Calculated properties

With GW (G₀W₀@LDA), we obtain for HfSiO4 (hafnium(IV) silicate) (space group Cmmm) a calculated smallest direct gap of 3.977 eV.
Calculations on Cd8SSeTe6 (space group Pmm2) (under biaxial strain of +1% in the (100) plane) with PBE+D4 yield a calculated smallest direct gap of 0.370 eV.
Calculations on InAl2N3 (space group Cm) (biaxially strained by +2.4% in the (010) plane, cell otherwise fixed) with PBE+D4 yield a calculated smallest direct gap of 1.452 eV.
Calculations on Li2TaNbO6 (space group R3) (under 4 GPa pressure) with HSE06@PBE yield a calculated smallest direct gap of 5.687 eV.
With PBE0@PBE, we obtain for rock-salt PbTe (space group Fm-3m) (-1% biaxial strain in the (001) plane) a calculated smallest direct gap of 1.524 eV. In the lab, unstrained PbTe (rocksalt, Fm-3m) shows a smallest direct gap of 0.32 eV (300 K, direct).
With HSE06 hybrid DFT, we obtain for CuAuRe2O8 (space group I-4) a calculated smallest direct gap of 1.856 eV.
With GLLB-SC, we obtain for InAlO3 (space group R3) (under biaxial strain of +2.25% in the (0001) plane) a calculated smallest direct gap of 4.387 eV.
Calculations on In2PAs (space group Pmn21) (sheared by +1.5% between the [010] and [001] axes) with HSE06 hybrid DFT yield a calculated smallest direct gap of 0.906 eV.
With PBE0@PBE, we obtain for In2GeHfO7 (space group Cm) a calculated smallest direct gap of 4.732 eV.
Calculations on Mg2AlTaO6 (space group Fm-3m) with DFT (PBE) yield a calculated smallest direct gap of 1.697 eV.
Calculations on ZrSiC2 (space group P3m1) (under biaxial strain of -0.8% in the (0001) plane) with HSE06@PBE yield a calculated smallest direct gap of 1.657 eV.
Calculations on HfSnSSe3 (space group P3m1) (biaxially strained by +3% in the (0001) plane, cell otherwise fixed) with GW (G₀W₀@PBE) yield a calculated smallest direct gap of 1.622 eV.
Calculations on GeBi2S2Te2 (space group Cm) (under 4 GPa pressure) with HSE06 hybrid DFT yield a calculated smallest direct gap of 0.469 eV.
With DFT (PBE), we obtain for CdP2 (space group P43212) (on the lattice of ZnP2) a calculated smallest direct gap of 1.427 eV.
With GLLB-SC, we obtain for Cs2NaInCl6 (space group Fm-3m) (-1.6% biaxial strain in the (001) plane) a calculated smallest direct gap of 5.923 eV. In the lab, unstrained Cs2NaInCl6 (Fm-3m) shows an optical gap of 4.9 eV (powder, UV-vis absorption).
Calculations on SnGe3Te4 (space group C2/m) with PBE0 (remark: doubtful: the k-points may have missed a band edge, or a crossing of bands) yield a calculated smallest direct gap of 0.514 eV.
With r2SCAN+D3(BJ), we obtain for SnZnO2 (space group P4/nmm) a calculated smallest direct gap of 1.642 eV.
Calculations on GaAlS3 (space group Cc) (under biaxial strain of -1.5% in the (001) plane) with PBE0@PBE yield a calculated smallest direct gap of 4.120 eV.
Calculations on CaHfO2F2 (space group R3m) (on the lattice of CaTiO2F2) with revPBE yield a calculated smallest direct gap of 4.354 eV.
Calculations on Ge5Si3 (space group R3m) with GFN1-xTB (tight binding) yield a calculated smallest direct gap of 0.479 eV.
Calculations on zinc-blende aluminium nitride (under biaxial strain of +1.6% in the (110) plane) with HSE06@PBE yield a calculated smallest direct gap of 4.986 eV. Experimentally, AlN (F-43m) has a smallest direct gap of 5.93 eV (film, spectroscopic ellipsometry).
Calculations on Zr2HfO6 (space group P-3m1) with DFT (PBE) yield a calculated smallest direct gap of 3.687 eV.
Calculations on a sheet of ZrPtSe2Te2 with HSE06 hybrid DFT yield a calculated smallest direct gap of 1.160 eV.
Calculations on BaTiO2S (space group P4/mmm) (at 10 GPa) with HSE03 yield a calculated smallest direct gap of 1.598 eV.